crystal; space group; case; method; remark; result; experiment
WMoN4; P-6m2; (1,1) superlattice; SCAN; -; conduction-band effective mass 0.70 m_e; -
InAlAg2Se4; P21; (2,2) superlattice; DFT-r2SCAN; -; "mean nearest-neighbour (NN) distance of indium for a coordination number of 4 2.645 Å; mean nearest-neighbour (NN) distance of aluminum for a coordination number of 4 2.427 Å"; -
NiFeTa3; Cmmm; (1,1) superlattice; DFT-r2SCAN; doubtful; mean atomic volume 15 Å³ per atom; -
Mn4Co2SnSi; P-4m2; 1 + 1 superlattice; PBEsol+DMFT; -; "long-time d-shell moment in the paramagnet (maximum over sites) 3.076 Bohr magnetons; largest instantaneous d-shell magnetic moment 3.328 Bohr magnetons"; -
CdAgCuAuSc4; R3m; (1,1) superlattice; HSE12s; -; mean atomic volume 20 Å³ per atom; -
Sc2AsSb; R-3m; -; PET-OMat-S (machine-learned potential); -; ΔHf -1.1 eV atom⁻¹; -
Na2SrSeS; P3m1; 1 + 1 superlattice; RPA@r2SCAN; -; ΔHf -1.8 eV atom⁻¹; -
Ir2Si; Pnma; -; DFT-PBEsol; -; DOS within ~0.4 eV of EF 0.487 states/eV per atom; -
Zr2TeSe; Pmc21; 1 + 1 superlattice; DFT-r2SCAN; -; DOS within ~0.4 eV of EF 0.392 states/eV per atom; -
wolframite-type InVO4; P2/c; -; DFT-PBEsol; -; mean atomic volume 11 Å³ per atom; InVO4 (Cmcm): volume 13.53 Å³/atom (diffraction)
MnMgSe2; P4/nmm; (2,2) superlattice; DFT-r2SCAN; not the ground state; mean atomic volume 20 Å³ per atom; -
Al5Ru6Ge; Cmmm; -; DFT-PBEsol; -; "mass density 8.510 g/cm3; average nearest-neighbor distance ⟨dNN⟩ 2.561 Å; cell parameter a 4.216 Å; lattice parameter b 12.65 Å; unit-cell parameter c 5.958 Å; mean nearest-neighbour (NN) distance of ruthenium for a coordination number of 8 2.581 Å"; -
InCuAu3; P3m1; -; HSE12s; -; theoretical band gap Eg 0.0 eV; -
SnPbMg2Se2Te2; P3m1; 2 + 2 superlattice; DFT-HSE06; -; direction-averaged hole mass mh (harmonic mean) 0.661 m_e; -
CdMgC3; P2/m; (1,1) superlattice; WC; -; DOS within ~0.4 eV of EF 0.064 states/eV per atom; -
NaKTe; P4/nmm; -; DFT-PBEsol; -; "G_Hill 9.82 GPa; Young's modulus (Voigt–Reuss–Hill average) 24.95 GPa; C11 33.34 GPa; C12 6.48 GPa; C13 13.26 GPa; C33 29.98 GPa"; -